{"formula": "BiSbSeTe2", "sg": "P21/m", "case": "As substituting for Te (next to 2 Bi and 1 Sb), 25% As", "xc": "PBE+D3(BJ)", "calculated gap between the highest occupied and lowest unoccupied levels [eV]": 0.000}
{"formula": "InGaS3", "sg": "R32", "xc": "GGA-PBEsol", "calculated minimum direct energy gap [eV]": 0.605, "measured": "InGaS3 (P61): band gap = 2.73 eV (imaging spectroscopic ellipsometry)"}
{"formula": "CeTe3 (cerium tritelluride)", "sg": "Cmcm", "xc": "LDA", "remark": "doubtful: it includes the strain energy of another functional's geometry", "ΔE_f [eV/atom]": -0.9}
{"formula": "Nb2Mn", "sg": "P-3m1", "case": "(0001) surface, 14.2 Å film", "xc": "GGA-PBE", "remark": "doubtful", "density of states within about 0.2 eV of the Fermi energy [states/eV per atom]": 0.940}
{"formula": "Mg4PdZn", "sg": "C2/m", "case": "(100) slab, 5.0 Å thick film", "xc": "GGA-PBE", "E_vac − E_F [eV]": 3.5}
{"formula": "ordered Mg0.5Zn0.5HfO3", "sg": "R3", "xc": "GGA-PBE", "V/N [Å³/atom]": 12}
{"formula": "Pt3NiAl6", "sg": "P3m1", "case": "(11-20) slab, 4.2 Å thick film", "xc": "GGA-PBE", "remark": "doubtful: it includes the strain energy of another functional's geometry", "surface energy per unit area [J/m^2]": 1.5}
{"formula": "ordered CdIn1.5Al0.5O4", "sg": "R-3m", "xc": "optB88-vdW", "remark": "doubtful", "reciprocal of the direction-averaged inverse hole effective mass [mₑ]": 1.663}
{"formula": "CoNiSi4", "sg": "P4/mmm", "case": "(101) surface, 9.2 Å film", "xc": "LDA", "E_vac − E_F [eV]": 5.1}
{"formula": "beta-Ga2O3", "sg": "C2/m", "xc": "MACE-MPA-0+D3(BJ) (machine-learned potential)", "V/N [Å³/atom]": 11, "measured": "volume = 10.44 Å³/atom (273 K, diffraction)"}
{"formula": "PbCdTe2", "sg": "R-3m", "case": "(11-20) slab, 4.4 Å thick film", "xc": "r²SCAN", "ionization energy [eV]": 5.1}
{"formula": "TiMoN2", "sg": "P3m1", "case": "neutral N vacancy (site 1 of 4), 32-atom cell, from the pure elements", "xc": "PET-OMat-S (machine-learned potential)", "formation energy E_f [eV]": 3.4}